First-principles data

| Formula | Symmetry | System | Theory | Volume [Å³ per atom] | lab value |
|---|---|---|---|---|---|
| orthorhombic Ba3HfTi2O9 | Pmm2, No. 25 | +0.8% biaxial strain in the (001) plane | GGA-PBE | 13.9 | - |
| Ga3Al2P5 | R3m | - | DFT-LDA | 19.8 | - |
| monoclinic H2CdGeO4 | Pm, No. 6 | -2% biaxial strain in the (001) plane | SevenNet-l3i5 (machine-learned potential) | 9.2 | - |
| hcp Y | - | - | PET-OMat-S (machine-learned potential) | 32.9 | volume = 33.79 Å³/atom (diffraction) |